Computed values

1. MgPd2In2 (P-3m1): r²SCAN volume 19.3 A^3/atom
2. C₁₂H₁₈NiO₄ (P1̄, No. 2): r2SCAN+rVV10 volume 8.4 A^3/atom [measured: volume = 9.21 Å³/atom (293 K, diffraction)]
3. TlCu₂SnBr₈ (P1̄, No. 2): r2SCAN+rVV10 volume 30.6 A^3/atom
4. La₂OSBr₂ (Pmc2₁, No. 26): r2SCAN+rVV10 volume 26.3 A^3/atom